Simulation summary

monoclinic YSc4AlN6 (Cm) | PBEsol (remark: doubtful: the gap is so narrow that the bands may be crossed or inverted) | computed band gap 0.02 eV
orthorhombic Ta2O5 (tantalum(V) oxide) (Pmmn), +0.75% biaxial strain in the (001) plane | vdW-DF | computed band gap 2.15 eV [measured: unstrained Ta2O5 (phase not stated): band gap 3.85 eV (crystalline)]
1T-hafnium disulphide (P-3m1) | GW (G0W0 from PBE) | computed band gap 1.77 eV [measured: band gap 1.96 eV]
trigonal In3Ga2BN6 (P3m1) | PBEsol (remark: doubtful: the gap is so narrow that the bands may be crossed or inverted) | computed band gap 0.12 eV
hexagonal SnSbF (P-6m2), at 2 GPa | PBEsol | computed band gap 0.00 eV
rhombohedral ordered SnS1.25Se0.75 (R3m), -0.8% biaxial strain in the (0001) plane | HSE06@PBE | computed band gap 1.08 eV [measured: unstrained SnS1.25Se0.75 (alloy, P-3m1): optical gap 1.71 eV (300 K, piezoreflectance)]
beta-ditantalum nitride, +2.4% uniaxial strain along [0001], other dimensions held | PBE | computed band gap 0.00 eV [measured: unstrained Ta2N (phase not stated): band gap 0 eV (metallic, no gap)]
Ba2HgAl2O6 (R-3m), on the lattice of Ba2HgGa2O6 | HSE06@PBE | computed band gap 2.52 eV